Computed values

hexagonal Zr3Ir2AuZn3 (space group P-62m, no. 189), 193Ir Mössbauer spectroscopy by r²SCAN -> quadrupole splitting (Ir) 5.25 mm/s, field gradient Vzz (Ir) 34.0 ×10²¹ V/m², field gradient's asymmetry (Ir) 0.00
RbCuZrSe3 (space group Cmcm), on the r2SCAN+rVV10 structure by G0W0 from r²SCAN -> calculated least direct gap 1.16 eV [experimental value: band gap = 0.95 eV (diffuse reflectance)]
orthorhombic Ni2Pd3Zn (space group Cmmm, no. 65) by r²SCAN -> mean Bader basin volume (Ni) 10.9 Å³, mean Bader basin volume (Pd) 15.8 Å³, mean Bader basin volume (Zn) 10.8 Å³
orthorhombic PdPtAu4 (space group Amm2, no. 38) by r²SCAN -> field gradient's asymmetry (Pd) 0.01, field gradient Vzz (Pt) -1.81 ×10²¹ V/m², field gradient's asymmetry (Pt) 0.74
orthorhombic Y3AgZn (space group Cmcm, no. 63) by r²SCAN -> electrons outside the atoms per formula unit 0.17
BaCuSF (space group P4/nmm), on the r2SCAN structure by G0W0 from r²SCAN, plus r²SCAN's shift by spin-orbit coupling -> calculated band gap 3.1 eV [experimental value: band gap = 3.2 eV (298 K, bulk sample, undoped)]
Ni (110)/Cu2O (110) interface by r²SCAN+rVV10 (remark: this method failed a lab check: work of separation) -> work of separation 2.69 J/m²
Nb12IrSn3 (space group Pmmm) by r²SCAN -> field gradient Vzz (Ir) -1.70 ×10²¹ V/m², field gradient's asymmetry (Ir) 0.89, quadrupole coupling size (Ir) 33.5 MHz, highest NQR line (Ir) 18.8 MHz
TiSi2 (010) (Cmcm)/ZrN (100) interface by r²SCAN+rVV10 (remark: the work of separation and contact potential missed their lab checks) -> work of separation 2.11 J/m², contact potential 2.82 eV
hexagonal La3ZnAlS7 (space group P6_3, no. 173), free carriers (electrons) by r²SCAN+SOC -> Seebeck coefficient at 300 K (doping 1e+21 per cm³) -40 μV/K
orthorhombic NbMnNiIr (space group Pmmm, no. 47) by r²SCAN -> field gradient Vzz (Ir) -6.56 ×10²¹ V/m², field gradient's asymmetry (Ir) 0.54, quadrupole coupling size (Ir) 129 MHz, highest NQR line (Ir) 67.8 MHz
PbTe (110) grown on MgAl2O4 (110) by r²SCAN+rVV10 with HSE06 band edges (remark: this method missed its lab check) -> conduction offset (film less substrate) -3.75 eV
hexagonal LaNi2Pt3 (space group P6/mmm, no. 191) by r²SCAN+SOC -> magnetic anisotropy constant -1.34 MJ/m³, magnetic anisotropy energy -0.42 meV per magnetic atom
Bi12SnO20 (space group I23), Sn on Bi's site, in the growth that favours it most by r²SCAN with HSE06 band edges -> formation energy with Fermi level at valence band top (charge +1) -0.62 eV
Sc5Co4Ir (space group P4/mmm), 193Ir Mössbauer spectrum by r²SCAN -> quadrupole splitting (Ir) -0.83 mm/s, field gradient Vzz (Ir) -5.38 ×10²¹ V/m², field gradient's asymmetry (Ir) 0.00
tetragonal Ta3Mn4Al (space group P4/mmm, no. 123) by r²SCAN+SOC -> magnetic anisotropy constant -4.70 MJ/m³, magnetic anisotropy energy -1.7 meV per magnetic atom
trigonal GdMg2MnH8 (space group P-3m1, no. 164) by r²SCAN+SOC -> magnetic anisotropy constant -1.52 MJ/m³, magnetic anisotropy energy -0.98 meV per magnetic atom
MgCN2 (space group R-3m), Ce on Mg's site by r²SCAN with HSE06 band edges -> emission width at 300 K (hole capture at charge 0) 0.76 eV
orthorhombic V2Ni8B (space group Immm, no. 71) by r²SCAN -> Curie temperature 15 K, mean field temperature 20 K, Curie Weiss temperature 20 K
monoclinic GaAl2N3 (space group Cm, no. 8), Al self-interstitial (Al_i) by r²SCAN with HSE06 band edges -> zero phonon line (hole capture at charge +1) 2.43 eV, relaxation energy (hole capture at charge +1) 0.91 eV, mean phonon energy (hole capture at charge +1) 64 meV, emission peak if radiative (hole capture at charge +1) 1.52 eV, emission width at 300 K (hole capture at charge +1) 0.62 eV
monoclinic Ni5Pt2Cu2 (space group C2/m, no. 12) by r²SCAN+SOC -> magnetic anisotropy constant 1.04 MJ/m³, magnetic anisotropy energy 0.14 meV per magnetic atom, magnetic anisotropy field 5.6 T, magnetic hardness parameter 2.47, bound on the energy product 43 kJ/m³
YNiSb (space group F-43m), on the r2SCAN structure by G0W0 from PBE -> calculated band gap 0.4 eV
hexagonal CeCuSn (space group P6_3/mmc, no. 194) by r²SCAN -> wavelength (dip in reflectance) 430 nm, reflectance (dip in reflectance) 34 %
R-3m GeSb2Te4(0001) on R-3m B(10-11) by r²SCAN+rVV10 with HSE06 band edges (remark: this method missed its lab check) -> valence offset (film less substrate) -0.09 eV, conduction offset (film less substrate) -2.02 eV
trigonal BaTiTeO6 (space group P312, no. 149) by r²SCAN -> rms displacement at 298 K (Ba, c) 0.079 Å, rms displacement at 298 K (Ba, perpendicular to c) 0.106 Å, rms displacement at 298 K (Ti, c) 0.103 Å, rms displacement at 298 K (Ti, perpendicular to c) 0.069 Å, rms displacement at 298 K (Te, c) 0.080 Å, rms displacement at 298 K (Te, perpendicular to c) 0.065 Å
tetragonal V3MoCr2 (space group P4/mmm, no. 123) by r²SCAN -> slowest magnon speed 75 km/s
triclinic ordered Hf0.5Ti0.5O2 (space group P-1, no. 2), Nb substituting for Hf (Nb_Hf), in the growth that favours it most by r²SCAN with HSE06 band edges -> formation energy with Fermi level in mid gap -0.90 eV
ilmenite-type zinc metatitanate, Al substituting for Zn (Al_Zn), in the growth that favours it most by r²SCAN with HSE06 band edges (remark: further charges may be stable) -> formation energy with Fermi level in mid gap -0.40 eV
tetragonal MnCuAl (space group P4/nmm, no. 129) by r²SCAN+SOC -> magnetic anisotropy constant -0.18 MJ/m³, magnetic anisotropy energy -0.044 meV per magnetic atom
trigonal ZnGaAlF6 (space group P312, no. 149) by r²SCAN -> refractive indices for light polarised (across c) 1.542, refractive indices for light polarised (along c) 1.549
tetragonal K2PbP4O12 (space group I-4, no. 82) by r²SCAN -> rms displacement at 298 K (O, c) 0.120 Å, rms displacement at 298 K (O, perpendicular to c) 0.122 Å
tetragonal Na3MoO4Cl (space group P4/nmm, no. 129), at 300 K by r²SCAN -> tunnelling percent of conductivity 23